Computed values

Cu (Fm-3m) by GFN1-xTB (tight binding) → longitudinal speed of sound in a polycrystal 3.649 km/s, transverse speed of sound in a polycrystal 1.681 km/s, elastic Debye temperature 234.1 K; vs measured: longitudinal speed of sound = 5010 m/s (298 K, rolled), transverse speed of sound = 2.27 km/s (298 K), Debye temperature = 315 K (fcc)
In2PAs (P3m1) by LDA (remark: doubtful: the k-mesh, or the interpolation on it, may be too coarse) → longitudinal speed of sound in a polycrystal 4.261 km/s, transverse speed of sound in a polycrystal 2.177 km/s, elastic Debye temperature 245.0 K
Na₃BiSe₄ (No. 217) by LDA → longitudinal speed of sound in a polycrystal 2.477 km/s, transverse speed of sound in a polycrystal 1.046 km/s, elastic Debye temperature 121.6 K
HfCo₂ (No. 227) by PET-OMat-S (machine-learned potential) → longitudinal speed of sound in a polycrystal 4.665 km/s, transverse speed of sound in a polycrystal 2.432 km/s, elastic Debye temperature 340.6 K; vs measured: Debye temperature = 368 K (from elastic constants)
Co3ZnC (Pm-3m) by r2SCAN (remark: doubtful) → longitudinal speed of sound in a polycrystal 5.929 km/s, transverse speed of sound in a polycrystal 3.099 km/s, elastic Debye temperature 467.8 K
body-centered cubic vanadium by CHGNet 0.3.0 (machine-learned potential) → longitudinal speed of sound in a polycrystal 5.967 km/s, transverse speed of sound in a polycrystal 2.735 km/s, elastic Debye temperature 385.8 K; vs measured: longitudinal speed of sound = 6000 m/s (bcc), transverse speed of sound = 2780 m/s (bcc), Debye temperature = 399 K (compiled low-temperature limit)
rock salt indium nitride (No. 225) by revPBE → longitudinal speed of sound in a polycrystal 5.790 km/s, transverse speed of sound in a polycrystal 3.350 km/s, elastic Debye temperature 467.8 K; vs measured: InN (P63mc): Debye temperature = 660 K (298 K)
ReNiGe (No. 216) by MACE-MPA-0 (machine-learned potential) → longitudinal speed of sound in a polycrystal 4.428 km/s, transverse speed of sound in a polycrystal 1.490 km/s, elastic Debye temperature 204.6 K
Pb₂NiMoO₆ (No. 225) by PET-OMat-S (machine-learned potential) → longitudinal speed of sound in a polycrystal 5.000 km/s, transverse speed of sound in a polycrystal 2.572 km/s, elastic Debye temperature 366.4 K
thiospinel FeCo₂S₄ by MACE-MPA-0 (machine-learned potential) → longitudinal speed of sound in a polycrystal 6.891 km/s, transverse speed of sound in a polycrystal 3.582 km/s, elastic Debye temperature 491.5 K
In₃GaP₄ (No. 215), keeping the In₃GaAs₄ lattice by SevenNet-0 (machine-learned potential) → longitudinal speed of sound in a polycrystal 4.185 km/s, transverse speed of sound in a polycrystal 2.621 km/s, elastic Debye temperature 282.6 K
alpha′-FeCo by MACE-MPA-0 (machine-learned potential) → longitudinal speed of sound in a polycrystal 6.648 km/s, transverse speed of sound in a polycrystal 3.697 km/s, elastic Debye temperature 540.6 K
β-HgS (F-43m), on the lattice of CdS by PET-OMat-S (machine-learned potential) → longitudinal speed of sound in a polycrystal 3.324 km/s, transverse speed of sound in a polycrystal 1.544 km/s, elastic Debye temperature 174.4 K; vs measured: unstrained HgS (cinnabar, P3121): longitudinal speed of sound = 2.4 km/s, transverse speed of sound = 1.27 km/s; unstrained HgS (phase not stated): Debye temperature = 152 K (calorimetric, extrapolated to 0 K)
beta-tin silicon by PBE → longitudinal speed of sound in a polycrystal 7.676 km/s, transverse speed of sound in a polycrystal 4.214 km/s, elastic Debye temperature 562.7 K; vs measured: Si (Fd-3m): transverse speed of sound = 5.34 km/s; Si (cubic, Fd-3m): longitudinal speed of sound = 9 km/s; Si (phase not stated): Debye temperature = 645 K (listed as high-temperature value)
Ni4TiSiO8 (F-43m) by rigid-ion Morse (force field) → longitudinal speed of sound in a polycrystal 7.579 km/s, transverse speed of sound in a polycrystal 4.129 km/s, elastic Debye temperature 635.2 K
cubic Laves phase ZrFe₂ by SevenNet-0 (machine-learned potential) → longitudinal speed of sound in a polycrystal 5.333 km/s, transverse speed of sound in a polycrystal 2.645 km/s, elastic Debye temperature 361.7 K; vs measured: longitudinal speed of sound = 5.674 km/s (polycrystal, 99.1% dense, ultrasonic), transverse speed of sound = 3142 m/s (C15 Laves, polycrystal, 0.9% porosity, ultrasonic pulse-echo), Debye temperature = 432 K (polycrystal, from elastic constants, from sound velocities)